First-principles data

Crystal  Symmetry  System  Functional  Remark  Result  expt.
ordered YTe₀.₅S₀.₅  #160  -  vdW-DF-cx  doubtful: the average over energy may be far from the value at the Fermi level itself, and can even change the other way  density of states within about 0.4 eV of the Fermi level 0.316 states/eV per atom  -
ZrSiC₂  #156  -  HSE06 hybrid DFT  -  calculated widest gap near the Fermi level 1.532 eV; calculated gap between filled and empty levels 1.532 eV  -
CdGaSbSe  R3m  -  DFT (PBEsol)  -  volume 28 Å³/atom  -
Cd₃SSeTe  #44  (100) surface, 8.7 Å thick  MACE-MPA-0 (machine-learned potential)  -  surface energy 0.2 J/m2  -
triclinic bismuth orthotantalate  -  -  DFT-LDA  -  calculated widest gap near the Fermi level 2.910 eV; calculated gap between filled and empty levels 2.910 eV  band gap = 3.06 eV (powder, UV-vis diffuse reflectance)
ordered In₀.₈Al₀.₂P₀.₄Sb₀.₆  #1  -  r2SCAN meta-GGA  -  lattice constant a 4.370 Å; lattice constant b 6.201 Å; lattice constant c 11.64 Å  -
4H hexagonal metallic silver  -  substitutional Ca (site 2 of 2), 1 out of 36  DFT (PBEsol)  doubtful  density of states within about 0.4 eV of the Fermi level 0.272 states/eV per atom  -
Cs₂Li₂ZrSe₄  #21  -  HSE06 hybrid DFT  -  calculated widest gap near the Fermi level 3.425 eV; calculated gap between filled and empty levels 3.425 eV  -
Ca₃Ni₄Sn₄  #217  -  vdW-DF-C09  -  density of states within about 0.4 eV of the Fermi level 0.629 states/eV per atom  -
PdBr₃  #12  two-dimensional structure, 3-layer  r2SCAN+D3(BJ)-ATM  doubtful: the cells may differ in a second way, such as a distortion that only some of them made, so their differences needn't come from the stated change  cleavage energy 0.2 J/m2  -
Hf2ZrC3  I4/mmm  (110) surface, 9.3 Å film  vdW-DF3-opt2  -  density of states within about 0.2 eV of the Fermi level 0.168 states/eV per atom  -
NaBeP  P4/nmm  (100) surface, 13.1 Å film  sX-LDA  -  calculated smallest direct gap 1.574 eV  -